DFT results

## cubic barium zirconate (Pm-3m, cubic), relaxed from Pm-3m
SevenNet-0 (machine-learned potential) results
average volume per atom: 15.4 A^3/atom
measured: volume 14.73 Å³/atom (diffraction)

## ordered Ga0.5Al0.5N (P3m1, trigonal)
DFT (PBEsol) results
density: 4.741 g/cc
average nearest-neighbour interatomic distance: 1.909 Å
lattice parameter a: 3.146 Å
unit cell dimension c: 5.096 Å
mean distance between the gallium site and the 4 closest atoms: 1.940 Å

## CoCdLiF6 (P-31c, trigonal), magnetic ordering: ferromagnetic
rSCAN results
remark: doubtful: it includes the strain energy of another functional's geometry
enthalpy of formation: -2.49 eV per atom

## Al5YN6 (P2/m, monoclinic)
DFT (PBEsol) results
density: 4.548 g/cc
average nearest-neighbour interatomic distance: 2.037 Å
lattice parameter a: 5.167 Å
length of lattice vector b: 2.980 Å
unit cell dimension c: 7.300 Å
cell angle beta (conventional cell): 90.15 °

## CrWP4 (Cm, monoclinic)
MACE-MPA-0 (machine-learned potential) results
average volume per atom: 14.0 A^3/atom

## ordered InGa0.5Al0.5O3 (P-6m2, hexagonal), external pressure of 2 GPa
DFT-LDA results
wavenumber of the lowest-lying optical phonon at the Brillouin zone centre (negative if imaginary): 89.92 1/cm

## double perovskite BYNO, ε_biax = +1% in the (111) plane
DFT (PBEsol) results
strain energy Es: 2.091 meV/atom
average of the two in-plane principal stresses (tension taken as positive): 2.446 GPa

## fluorite ruthenium dioxide
MACE-MPA-0 (machine-learned potential) results
enthalpy of formation: -0.85 eV per atom
measured: RuO2 (P42/mnm): formation enthalpy -304.6 kJ/mol (298 K)

## SrK2H2Br2 (P4/mmm, tetragonal), at the lattice parameters of K2CaH2Br2
PBE+D3(BJ) results
orientationally averaged effective hole mass (harmonic average): 1.059 m0

## Sb2Sn2O7 (Fd-3m, cubic)
DFT (r2SCAN) results
average volume per atom: 13.2 A^3/atom

## chalcopyrite CuGaSe2 (I-42d), +0.5% biaxial strain in the (001) plane
MACE-MPA-0+D3(BJ) (machine-learned potential) results
average volume per atom: 21.8 A^3/atom
measured: unstrained CuGaSe2 (I-42d): volume 21.76 Å³/atom (293 K, diffraction)

## HfSSe, free-standing 2D crystal
DFT (r2SCAN) results
remark: doubtful
VBM depth below vacuum: 6.15 eV

## Sn2AuPd3 (P-3m1, trigonal), uniaxial strain ∥ [1-100]: +2%, transverse dimensions constant
DFT (PBEsol) results
DOS near EF (about ±0.2 eV): 0.361 states/eV per atom
strain energy Es: 3.908 meV/atom
uniaxial stress σ (positive in tension): 3.685 GPa

## Ni2CoB3 (C2/m, monoclinic)
DFT (r2SCAN) results
density: 7.403 g/cc
average nearest-neighbour interatomic distance: 1.927 Å
lattice parameter a: 7.241 Å
length of lattice vector b: 2.902 Å
unit cell dimension c: 8.912 Å
cell angle beta (conventional cell): 90.14 °

## half-Heusler NiTiSi, ε_[111] = +1.6%, uniaxial
DFT (PBE) results
strain energy Es: 2.708 meV/atom
uniaxial stress σ (positive in tension): 3.908 GPa

## ordered In0.75Ga0.25Te0.5S0.5 (P3m1, trigonal), ε_biax = -0.75% in the (0001) plane
optB88-vdW results
computed bandgap energy: 0.31 eV